DFT results

Q: What does r²SCAN give for V2MoGe6 (No. 21)?
A: The mean atomic volume is 14.6 A^3/atom.

Task: estimate the DFT-LDA result for antiperovskite Ti3InN (-0.8% [001] uniaxial strain).
Answer: mean atomic volume 14.0 A^3/atom

Q: What does DFT-LDA give for AuAlS2 (I-42d)?
A: The mean atomic volume is 19.9 A^3/atom.

Q: What does PET-OMat-S+D3(BJ) (machine-learned potential) give for C6H8I4Hg2N2 (No. 2) (under 8 GPa)?
A: The mean atomic volume is 12.9 A^3/atom.

Task: estimate the PET-MAD-S 1.6 (machine-learned potential) result for Cd6MgZnS6Se2 (No. 42).
Answer: mean atomic volume 25.0 A^3/atom

Q: What does GGA-PBEsol give for L11 AgSbTe2?
A: The mean atomic volume is 26.9 A^3/atom.
As measured, AgSbTe2 (P4/mmm) has a volume of 27.91 Å³/atom (293 K, diffraction).

Q: What does rev-vdW-DF2 give for In2Ga2SSe5 (P-3m1)?
A: The mean atomic volume is 23.6 A^3/atom.

Q: What does PET-OMat-S+D3(BJ) (machine-learned potential) give for Ga6TeSe2S3 (No. 156) (+1% [1-100] uniaxial strain)?
A: The mean atomic volume is 23.9 A^3/atom.